{"compound": "GeSiC2", "space_group": "P-4m2", "method": "MACE-MPA-0 (machine-learned potential)", "volume [Å³/atom]": 11.4}
{"compound": "AuS", "space_group": "Fm-3m", "method": "PBE", "volume [Å³/atom]": 18.2}
{"compound": "Zn2SbI", "space_group": "P-6m2", "system": "at 0.5 GPa", "method": "PBE", "volume [Å³/atom]": 26.1}
{"compound": "B6N5As", "space_group": "Cm", "method": "PBEsol", "volume [Å³/atom]": 7.0}
{"compound": "Ag5CuSn2", "space_group": "Pmm2", "method": "PBE", "volume [Å³/atom]": 18.8}
{"compound": "Ti2TaMoSe8", "space_group": "Pmm2", "system": "+1.2% biaxial strain in the (010) plane", "method": "LDA", "volume [Å³/atom]": 20.6}
{"compound": "CrO3", "space_group": "Ama2", "measured": "volume = 14.71 Å³/atom (diffraction)", "method": "PET-OMat-S+D3(BJ) (machine-learned potential)", "volume [Å³/atom]": 14.6}
{"compound": "Sr2ZrTiO6", "space_group": "Fm-3m", "method": "SevenNet-0 (machine-learned potential)", "volume [Å³/atom]": 13.5}
{"compound": "Mn", "space_group": "Fm-3m", "system": "at 6 GPa", "measured": "Mn (I-43m) at ambient pressure: volume = 12.21 Å³/atom (298 K, diffraction)", "method": "PET-OMAD-S (machine-learned potential)", "volume [Å³/atom]": 10.1}
{"compound": "ZrMo5N6", "space_group": "C2/m", "system": "+3% biaxial strain in the (010) plane", "method": "PET-OMAD-S (machine-learned potential)", "volume [Å³/atom]": 10.5}
{"compound": "Sr2PbZrO6", "space_group": "Fm-3m", "system": "at 5 GPa", "method": "PBEsol", "volume [Å³/atom]": 14.1}
{"compound": "Be3InPSb2", "space_group": "P-6m2", "method": "r2SCAN", "volume [Å³/atom]": 19.8}
{"compound": "TaW", "space_group": "Cmmm", "system": "-1.5% uniaxial strain along [100]", "method": "EAM (force field)", "volume [Å³/atom]": 16.7}
{"compound": "CdZn2S3", "space_group": "I-4m2", "system": "-1% biaxial strain in the (001) plane", "method": "PBE+D3(BJ)", "volume [Å³/atom]": 21.2}
{"compound": "15R-SiC", "system": "-0.5% uniaxial strain along [0001]", "measured": "unstrained SiC (P3m1): volume = 10.35 Å³/atom (diffraction)", "method": "PET-OMAD-S (machine-learned potential)", "volume [Å³/atom]": 10.3}
{"compound": "CaPt2Al9", "space_group": "P6/mmm", "method": "PBE", "volume [Å³/atom]": 19.1}
{"compound": "AuBiH4", "space_group": "Cmmm", "system": "at 1 GPa", "method": "rev-vdW-DF2", "volume [Å³/atom]": 12.8}
{"compound": "GaAlO3", "space_group": "Pm-3m", "method": "PBE", "volume [Å³/atom]": 9.9}
{"compound": "Zn3S2Se", "space_group": "C222", "system": "+2.4% uniaxial strain along [010]", "method": "PET-MAD-S 1.6+D3(BJ) (machine-learned potential)", "volume [Å³/atom]": 18.6}
{"compound": "Ta2NbSi6", "space_group": "C222", "system": "+3% biaxial strain in the (001) plane", "method": "CHGNet 0.3.0 (machine-learned potential)", "volume [Å³/atom]": 15.3}
{"compound": "YSc2InN4", "space_group": "I4/mmm", "system": "+1.5% uniaxial strain along [100]", "method": "PET-MAD-S 1.6 (machine-learned potential)", "volume [Å³/atom]": 12.7}
{"compound": "tetragonal PbTiO3", "measured": "volume = 12.66 Å³/atom (90 K, diffraction)", "method": "MACE-MPA-0 (machine-learned potential)", "volume [Å³/atom]": 14.4}
{"compound": "GeSi3O8", "space_group": "P2/m", "method": "PBE", "volume [Å³/atom]": 8.5}
{"compound": "Y2GeSiO7", "space_group": "C2/m", "system": "C2/m order with 0% unlike pairs", "method": "SevenNet-l3i5+D3(BJ) (machine-learned potential)", "volume [Å³/atom]": 13.7}
{"compound": "Heusler Co2MnGa", "space_group": "Fm-3m", "method": "PET-OMat-S (machine-learned potential)", "volume [Å³/atom]": 11.5}
{"compound": "CdZnO2", "space_group": "Pmc2_1", "method": "LDA", "volume [Å³/atom]": 13.4}
{"compound": "half-Heusler HfPtGe", "space_group": "F-43m", "method": "rSCAN", "volume [Å³/atom]": 19.2}
{"compound": "Cd3MgSn2O8", "space_group": "Pm", "system": "-2% biaxial strain in the (100) plane", "method": "SevenNet-l3i5 (machine-learned potential)", "volume [Å³/atom]": 12.5}
{"compound": "CdPbP2", "space_group": "P-4m2", "system": "at 2 GPa", "method": "PBE", "volume [Å³/atom]": 26.8}
{"compound": "ZrTiN2", "space_group": "P3m1", "method": "LDA", "volume [Å³/atom]": 10.3}
{"compound": "LiZnP", "space_group": "F-43m", "measured": "volume = 16.08 Å³/atom (diffraction)", "method": "MACE-MPA-0 (machine-learned potential)", "volume [Å³/atom]": 15.9}
{"compound": "LaPb2TaO6", "space_group": "Pmm2", "method": "PBEsol", "volume [Å³/atom]": 17.1}